formula & space group & system & experiment & method & remark & calculated band gap [eV] \\
\hline
Ga₂GeTe & #122 & - & - & G0W0 with spin-orbit coupling & - & 0.90 \\
thortveitite-type Ca₂As₂O₇ & #12 & - & - & DD-r2SCANH with spin-orbit coupling & - & 7.76 \\
Ba₇CaAs₁₆S₃₂ & #1 & - & - & HSEsol & - & 2.69 \\
KCuZrS₃ & #63 & - & optical gap = 1.4 eV (at an unstated temperature, by diffuse reflectance, on a powder) & DD-r2SCANH with spin-orbit coupling & - & 1.65 \\
Tb₃NS₃ & #62 & start: r²SCAN & - & GW (G0W0 from r2SCAN) & 4f levels left out & 2.69 \\
Cs2Li2ZrS4 & C222 & - & - & DD-r2SCANH with spin-orbit coupling & - & 5.01 \\
ThFe3Al2 & Cmmm & - & - & r2SCAN & - & 0.00 \\
Bi5Fe2O12 & C2/m & - & - & r2SCAN & - & 0.00 \\
CaTi2Rh3 & P4/mmm & - & - & PBEsol & - & 0.00 \\
YTh₂ & #164 & - & - & r2SCAN+D4 & - & 0.00 \\
K₂SnTe₃ & #64 & - & - & HSE06 & - & 1.64 \\
InGa2AlO6 & C2/c & - & - & DD-r2SCANH with spin-orbit coupling & - & 5.21 \\
Bi8CuSi7O28 & P1 & - & - & r2SCANh & - & 0.75 \\
Na₂ZnS₂ & #72 & - & - & HSE06 & - & 3.59 \\
Sb3Se2 & R-3m & - & - & r2SCAN+rVV10 & - & 0.00 \\
Li₃CrO₄ & #31 & - & - & r2SCAN+U & - & 0.57 \\
BiInTa₂O₈ & #13 & - & - & r2SCAN & - & 3.64 \\
Cu₂HgSiTe₃Se & #8 & - & - & r2SCANh & - & 0.69 \\
Y₃GaO₆ & #36 & - & band gap = 5.49 eV (powder, UV-visible absorption) & G0W0 with spin-orbit coupling & - & 6.03 \\
Ge₂Te₂Se & #36 & - & - & HSE06 & - & 0.00 \\
EuGd₂BeO₅ & #62 & - & - & HSE06 & - & 0.39 \\
LaTe₃ & #63 & - & band gap = 0 eV (a metal, no gap) & HSE06 & - & 0.00 \\
NOClF₄ & #108 & - & - & DD-r2SCANH & - & 5.94 \\
α-BaCu₂S₂ & - & - & band gap = 2.3 eV (α) & an optimally tuned hybrid with spin-orbit coupling & - & 2.26 \\
CaAuBi & #186 & - & - & r2SCAN+rVV10 & - & 0.00 \\
Zr₄TaGe₄ & #76 & - & - & r2SCAN & - & 0.00 \\
CsCuHfSe₃ & #63 & - & band gap = 1.2 eV (powder, diffuse reflectance) & HSE06 & - & 1.15 \\
BiSb₇(PO₄)₈ & #8 & - & - & G0W0 with spin-orbit coupling & - & 5.69 \\
GdTeI & #59 & - & - & HSE06 & - & 2.27 \\
Y₂GeO₅ & #15 & - & - & HSE06 & - & 5.87 \\
Zn₇Be₈RuS₁₆ & #1 & - & - & HSE06 & - & 1.22 \\
chalcopyrite AuInSe₂ & - & - & - & HSE06 & - & 0.00 \\